Calculations on Sr2Zn7Al (space group P-4m2) with r2SCAN meta-GGA yield a density of states within about 0.2 eV of the Fermi level of 0.457 states/eV per atom.
Calculations on Ag7Ge (space group Fm-3m) (-0.5% biaxial strain in the (001) plane) with HSE06 hybrid DFT yield a density of states within about 0.2 eV of the Fermi level of 0.302 states/eV per atom.
Calculations on BaCu3O4 (space group Cmmm) (-2.25% uniaxial strain along [100]) with OFR2 yield a density of states within about 0.2 eV of the Fermi level of 0.364 states/eV per atom.
Calculations on Fe6AlGe2 (space group P-62m) with rMGGAC yield a density of states within about 0.2 eV of the Fermi level of 0.624 states/eV per atom, a spin polarisation near the Fermi level of -66.37 % and a largest spin moment on one atom of 2.662 μB.
In experiments on unstrained Ba2FeMoO6 (Fm-3m), the ordered moment is 4.1 μB (for Fe, 10 K, neutron powder diffraction). Calculations on double perovskite Ba2FeMoO6 (space group Fm-3m) (-2.4% biaxial strain in the (110) plane) with rSCAN yield a density of states within about 0.2 eV of the Fermi level of 0.172 states/eV per atom, a spin polarisation near the Fermi level of -100 % and a largest spin moment on one atom of 3.878 μB.
Calculations on monteponite (CdO) (+2% biaxial strain in the (110) plane) with WC yield a density of states within about 0.2 eV of the Fermi level of 0.202 states/eV per atom, a mean Fermi velocity of 2.250 10⁵ m/s, an energy relative to the unstrained cell of 7.390 meV/atom and a mean in-plane stress, positive in tension of 4.593 GPa.
With MS1, we obtain for Fe4Ir (space group I4/m) (+2.4% biaxial strain in the (100) plane) a density of states within about 0.2 eV of the Fermi level of 0.728 states/eV per atom, a spin polarisation near the Fermi level of 17.18 % and a largest spin moment on one atom of 2.657 μB.
Calculations on Ta5Cu3 (space group P4/mmm) with BEEF-vdW yield a density of states within about 0.2 eV of the Fermi level of 0.780 states/eV per atom.
With WC, we obtain for MgIr2Ga2 (space group P4/mbm) (at 3 GPa) a density of states within about 0.2 eV of the Fermi level of 0.246 states/eV per atom.
With rSCAN, we obtain for MoIrCo5Al (space group Amm2) (-1.5% biaxial strain in the (100) plane, other dimensions held) (remark: doubtful: the average over energy may be far from the value at the Fermi level itself, and can even change the other way) a density of states within about 0.2 eV of the Fermi level of 1.075 states/eV per atom.
Calculations on Ni6IrPt (space group P4/mmm) (on the lattice of Rh6IrPt) with TM yield a density of states within about 0.2 eV of the Fermi level of 1.433 states/eV per atom, a spin polarisation near the Fermi level of -68.18 % and a largest spin moment on one atom of 0.962 μB.
With r2SCAN meta-GGA, we obtain for VNbCN (space group C2/m) a density of states within about 0.2 eV of the Fermi level of 0.358 states/eV per atom.
Calculations on YMnNiP2 (space group I-4m2) with N12-SX yield a density of states within about 0.2 eV of the Fermi level of 0.227 states/eV per atom.
Calculations on ScIrRuB2 (space group I-4m2) with r2SCAN+SOC yield a density of states within about 0.2 eV of the Fermi level of 0.324 states/eV per atom.
With HISS, we obtain for hexagonal MnNiSi a density of states within about 0.2 eV of the Fermi level of 0.204 states/eV per atom, a spin polarisation near the Fermi level of -23.53 % and a largest spin moment on one atom of 3.961 μB.
Calculations on LiY2Cu2 (space group P4/mbm) with r2SCAN-L (remark: doubtful) yield a density of states within about 0.2 eV of the Fermi level of 0.880 states/eV per atom.
Calculations on Ge3Se (space group Cmcm) with optB88-vdW yield a density of states within about 0.2 eV of the Fermi level of 0.456 states/eV per atom.
With DFT-LDA, we obtain for Nb6MnTl (space group Pm-3) a density of states within about 0.2 eV of the Fermi level of 0.717 states/eV per atom.
With BLYP, we obtain for Pb3HgTe4 (space group P4/mmm) a density of states within about 0.2 eV of the Fermi level of 0.454 states/eV per atom.
With DFT (PBEsol), we obtain for NiIr7 (space group I4/mmm) (on the lattice of NiCu7) a density of states within about 0.2 eV of the Fermi level of 0.846 states/eV per atom, a shear modulus (Hill average) of 395.8 GPa, a Young's modulus (Hill average) of 1035 GPa, an elastic constant C11 of 1256 GPa, an elastic constant C12 of 713.6 GPa and an elastic constant C13 of 718.8 GPa.
With r2SCAN meta-GGA, we obtain for La2Pt2CuAuZn4 (space group P-4m2) (+2.25% uniaxial strain along [110]) a density of states within about 0.2 eV of the Fermi level of 0.533 states/eV per atom, an energy relative to the unstrained cell of 0.086 meV/atom and a uniaxial stress, positive in tension of 0.363 GPa.
Calculations on Hf3Rh (space group Pm-3n) with HSE06 hybrid DFT yield a density of states within about 0.2 eV of the Fermi level of 0.742 states/eV per atom.
With HSE06 hybrid DFT, we obtain for Ru3Co2 (space group I4/mmm) (+1.2% uniaxial strain along [001]) a density of states within about 0.2 eV of the Fermi level of 0.604 states/eV per atom, a spin polarisation near the Fermi level of -9.42 % and a largest spin moment on one atom of 2.145 μB.
With HSEsol, we obtain for Pd2Cd (space group P63/mmc) a density of states within about 0.2 eV of the Fermi level of 0.205 states/eV per atom.
With v2-sregTM, we obtain for Ir7Ni2 (space group P-31m) (on the lattice of Co7Ni2) a density of states within about 0.2 eV of the Fermi level of 0.828 states/eV per atom.
With rev-vdW-DF2, we obtain for FePSe4 (space group C2/m) a density of states within about 0.2 eV of the Fermi level of 0.454 states/eV per atom, a spin polarisation near the Fermi level of -62.98 % and a largest spin moment on one atom of 0.946 μB.
Calculations on TlNa2AgO2 (space group I4/mmm) with MS0 yield a density of states within about 0.2 eV of the Fermi level of 0.041 states/eV per atom.
In the lab, NaFeO2 (β, Pna21) shows an ordered moment of 4.2 μB (for Fe, 290 K). With DFT (PBEsol), we obtain for O3-type NaFeO2 (remark: not the ground state; doubtful: the run may have ended in a false, metastable or unconverged electronic or spin state) a density of states within about 0.2 eV of the Fermi level of 0.690 states/eV per atom, a mean Fermi velocity of 1.314 10⁵ m/s, a spin polarisation near the Fermi level of 1.50 % and a largest spin moment on one atom of 3.867 μB.
Calculations on Mg2Ir3Ga (space group R-3m) (on the lattice of Mg2Co3Ga) with TPSS yield a density of states within about 0.2 eV of the Fermi level of 1.032 states/eV per atom.
Calculations on ZrCo5 (space group F-43m) with HSEsol yield a density of states within about 0.2 eV of the Fermi level of 0.703 states/eV per atom, a spin polarisation near the Fermi level of -39.60 % and a largest spin moment on one atom of 1.965 μB.
With DFT (PBEsol), we obtain for MnPd2PtNi4 (space group P4/mmm) a density of states within about 0.2 eV of the Fermi level of 1.484 states/eV per atom, a spin polarisation near the Fermi level of -38.76 %, a largest spin moment on one atom of 3.478 μB, a magnetocrystalline anisotropy (positive for an easy axis) of -0.163 meV/atom, a magnetocrystalline anisotropy per volume (positive for an easy axis) of -2.101 MJ/m³ and an orbital moment of the most magnetic element of 0.006 μB.
With HSE06 hybrid DFT, we obtain for Ag4Au4Al (space group Cm) (+2% biaxial strain in the (001) plane, other dimensions held) a density of states within about 0.2 eV of the Fermi level of 0.243 states/eV per atom, an energy relative to the unstrained cell of 9.871 meV/atom and a mean in-plane stress, positive in tension of 4.290 GPa.